Simulation summary

At the PBEsol level, the W-Fe-Ni compound WFeNi6 [No. 123] (pressure: 5 GPa) shows an average volume per atom of 10.9 Å³/atom. According to GAM, Hf4Co2Cu [R-3m] has an average volume per atom of 17.6 Å³/atom. At the PBEsol level, Ba4SnGe3O12 [No. 1] ((001) biaxial strain, ε = -1%) shows an average volume per atom of 16.8 Å³/atom. At the rigid-ion Morse (force field) level, the titanium manganese oxide TiMnO3 [No. 161] (pressure: 7.5 GPa) shows an average volume per atom of 10.3 Å³/atom. In the lab, TiMnO3 (R-3) at ambient pressure shows a volume of 10.89 Å³/atom (diffraction). At the HSE06 level, the scandium lead tantalum oxide ScPb2TaO6 [No. 127] shows an average volume per atom of 13.4 Å³/atom. According to PBEsol, Ge5Si4C [No. 44] (pressure: 5 GPa) has an average volume per atom of 18.2 Å³/atom. At the PET-OMat-S (machine-learned potential) level, the Sr-Ca-Ag compound SrCa3Ag4 [No. 156] shows an average volume per atom of 32.5 Å³/atom. At the PBEsol level, Sn8GePb7 [No. 81] (pressure: 0.5 GPa) shows an average volume per atom of 36.3 Å³/atom.